{"compound": "rhombohedral ordered GaTe0.25Se0.25S0.5", "space_group": "No. 160", "method": "PBE+D4", "mean atomic volume [A^3/atom]": 24.0}
{"compound": "IrPdSi2", "space_group": "P21/m", "method": "SevenNet-l3i5 (machine-learned potential)", "formation enthalpy [eV atom⁻¹]": -0.63}
{"compound": "orthorhombic Zn6B2C3O3", "space_group": "No. 25", "system": "P = 3 GPa", "method": "DFT-LDA", "density of states within about 0.4 eV of the Fermi energy [states/eV per atom]": 0.189}
{"compound": "w-AlN", "system": "uniaxially strained by -4.5% along [11-20], zero transverse strain", "method": "MEAM (force field)", "E(ε) − E(0) [meV/atom]": 24.37, "uniaxial stress σ (positive in tension) [GPa]": -17.63}
{"compound": "cubic BaTiO3", "space_group": "No. 221", "system": "strained +1.8% in shear between [001] and [110]", "method": "DFT (r2SCAN)", "calculated band gap [eV]": 2.13, "experiment": "unstrained BaTiO3 (Pm-3m): band gap 3.41 eV (thermal gap from high-temperature equilibrium conductivity (above 600 C), conductivity minimum vs PO2)"}
{"compound": "hexagonal Y10FeTl3", "space_group": "No. 194", "method": "DFT (PBE)", "mean atomic volume [A^3/atom]": 28.6}
{"compound": "rhombohedral NaBiS2", "space_group": "No. 166", "system": "+2% axial strain in the [11-20] direction", "method": "DFT (PBE)", "calculated lowest direct band-gap energy E_dir [eV]": 1.561, "experiment": "NaBiS2 (alloy, Fm-3m): band gap 1.4 eV (nanostructure, optical absorption)"}
{"compound": "CuGa5Se8", "space_group": "F-43m", "system": "on the lattice of CuAl5Se8", "method": "DFT (PBEsol)", "wavenumber of the lowest-lying optical phonon at the Brillouin zone centre (negative if imaginary) [cm-1]": 40.03}
{"compound": "monoclinic ordered In0.5Ga0.5AlO3", "space_group": "No. 8", "system": "-0.5% axial strain in the [100] direction", "method": "DFT (PBE)", "mean atomic volume [A^3/atom]": 11.6}
{"compound": "rhombohedral LaSbFe2O6", "space_group": "No. 146", "method": "PET-OMat-S (machine-learned potential)", "Hill-averaged shear modulus GH [GPa]": 46.06, "modulus of elasticity (Hill average) [GPa]": 119.7, "elastic stiffness c11 [GPa]": 218.0, "elastic stiffness c12 [GPa]": 107.6, "elastic stiffness c13 [GPa]": 45.35, "elastic stiffness c33 [GPa]": 124.7}
{"compound": "monoclinic TiMo2SnSe8", "space_group": "No. 12", "system": "-1% axial strain in the [001] direction", "method": "DFT (PBEsol)", "mean atomic volume [A^3/atom]": 22.1}
{"compound": "tetragonal Ni4Ge8Si", "space_group": "No. 88", "method": "DFT (PBE)", "cell length a [Å]": 14.20, "c [Å]": 4.293}
{"compound": "tetragonal ordered Ba0.5Ca0.5MnBi2", "space_group": "No. 99", "system": "+2% equibiaxial strain in (100)", "method": "DFT (PBEsol)", "remark": "not the ground state", "magnetic moment [μ_B/atom]": 0.98}
{"compound": "Mo3P", "space_group": "I-42m", "system": "-3.6% biaxial strain in the (001) plane", "method": "DFT (r2SCAN)", "density of states within about 0.4 eV of the Fermi energy [states/eV per atom]": 0.647, "E(ε) − E(0) [meV/atom]": 56.55, "average in-plane stress (tensile positive) [GPa]": -17.65}
{"compound": "B4 ZnO", "system": "+3% (11-20) biaxial strain, out-of-plane dimension fixed", "method": "PBE+D3(BJ)", "calculated lowest direct band-gap energy E_dir [eV]": 0.579, "experiment": "unstrained ZnO (P63mc): band gap 3.37 eV (powder, 10 K, photoluminescence)"}
{"compound": "orthorhombic AlB3N4", "space_group": "No. 44", "system": "P = 4.5 GPa", "method": "PET-OMat-S+D3(BJ) (machine-learned potential)", "mean atomic volume [A^3/atom]": 9.3}
{"compound": "double perovskite Ba2CaOsO6", "method": "HSEsol", "magnetic moment [μ_B/atom]": 0.20}
{"compound": "hexagonal CoZnO2", "space_group": "No. 187", "method": "DFT (PBEsol)", "remark": "doubtful", "highest spin magnetic moment among all atomic sites [μB]": 2.560}
{"compound": "LiAlS2", "space_group": "P3m1", "method": "DFT (PBE)", "elastic stiffness c33 [GPa]": 53.80, "elastic stiffness c44 [GPa]": 12.55, "Poisson's ratio (Voigt–Reuss–Hill average)": 0.295, "longitudinal acoustic velocity (polycrystalline average) [km/s]": 5.621, "speed of sound (shear waves, polycrystal) [km/s]": 3.031, "Debye temperature from elastic wave velocities [K]": 369.9}
{"compound": "orthorhombic Ag3In", "space_group": "No. 65", "method": "DFT (PBE)", "remark": "doubtful", "density of states within about 0.2 eV of the Fermi energy [states/eV per atom]": 0.317, "Fermi-surface average of vF [10⁵ m/s]": 10.36, "energy difference ΔE with respect to the P-6m2 phase [meV/atom]": 38.23}
{"compound": "tetragonal SrO2", "space_group": "No. 139", "method": "PET-OMat-S (machine-learned potential)", "mean atomic volume [A^3/atom]": 14.5, "experiment": "volume 13.76 Å³/atom (diffraction)"}
{"compound": "orthorhombic ordered W0.5Mo0.5O3", "space_group": "No. 26", "system": "+1.5% (001) biaxial strain, out-of-plane dimension fixed", "method": "rev-vdW-DF2", "average nearest-neighbour interatomic distance [Å]": 1.791, "distance from oxygen to the closest atom in its first coordination shell [Å]": 1.679, "distance from O to its farthest first-shell neighbor [Å]": 2.099}
{"compound": "Pb4SeSTe2", "space_group": "P2/m", "method": "MACE-MPA-0 (machine-learned potential)", "formation enthalpy [eV atom⁻¹]": -0.48}
{"compound": "SnSiO4", "space_group": "Cmmm", "system": "-1.5% biaxial strain in the (010) plane", "method": "DFT (PBEsol)", "low-frequency dielectric constant": 12.7}
{"compound": "orthorhombic ordered SrZr0.5Ti0.5O3", "space_group": "No. 38", "method": "DFT-LDA", "remark": "doubtful: it includes the strain energy of another functional's geometry", "formation enthalpy [eV atom⁻¹]": -3.69}
{"compound": "rhombohedral YAl3O6", "space_group": "No. 146", "method": "DFT (PBE)", "calculated lowest direct band-gap energy E_dir [eV]": 5.117}
{"compound": "trigonal GeTiO4", "space_group": "No. 150", "system": "using the GeSiO4 cell parameters", "method": "HSE03", "calculated band gap [eV]": 5.26}
{"compound": "HfTiN2", "space_group": "P-6m2", "method": "PET-OMAD-S (machine-learned potential)", "remark": "without LO-TO splitting", "ω_max(Γ) [cm-1]": 680}
{"compound": "orthorhombic SrRuO3", "system": "-1.2% equibiaxial strain in (100)", "method": "PET-OMat-S (machine-learned potential)", "E(ε) − E(0) [meV/atom]": 2.768, "average in-plane stress (tensile positive) [GPa]": -3.053}
{"compound": "orthorhombic ordered W1.5Mo1.5BP", "space_group": "No. 38", "system": "-1% equibiaxial strain in (001)", "method": "DFT (PBE)", "density of states within about 0.2 eV of the Fermi energy [states/eV per atom]": 0.545, "E(ε) − E(0) [meV/atom]": 3.476, "average in-plane stress (tensile positive) [GPa]": -4.266}
{"compound": "tetragonal PbSrTi2O6", "space_group": "No. 123", "system": "P = 20 GPa", "method": "DFT (r2SCAN)", "dilatation ΔV/V [%]": -8.333}
{"compound": "trigonal ordered Mg0.5Zn0.5S0.5Se0.5", "space_group": "No. 156", "system": "+1.6% axial strain in the [0001] direction", "method": "GW (G0W0 from PBE)", "calculated band gap [eV]": 3.05}